Benchmark for C5H7Cl2N5 (Pnma)

Volume. Calculations give 10.66 Å³/atom with rVV10, 10.6 Å³/atom with r²SCAN+D3(BJ), 10.8 Å³/atom with HSE06+D3, 10.49 Å³/atom with r²SCAN+rVV10, 10.74 Å³/atom with SevenNet-0+D3(BJ) (machine-learned potential) and 10.61 Å³/atom with r²SCAN+D3(BJ)+SOC. Measurements give 10.73 Å³/atom (150 K, diffraction).